crystal  space group  case  method  remark  highest zone-center phonon frequency [cm⁻¹]  measured
Cu<sub>3</sub>SbS<sub>4</sub>  P-43m  -  GGA-PBEsol  without LO-TO splitting  311  Cu3SbS4 (I-42m): highest zone-centre phonon 344 cm⁻¹ (film, Raman)
VPd<sub>2</sub>Au  P4/mmm  under uniaxial strain of -1.5% in the [100] direction  SevenNet-0 (machine-learned potential)  without LO-TO splitting  229  -
SrBeAsH  P3m1  -  GGA-PBEsol  without LO-TO splitting  1435  -
Sr<sub>4</sub>SnS<sub>5</sub>  R-3m  -  PET-MAD-S 1.6 (machine-learned potential)  without LO-TO splitting  284  -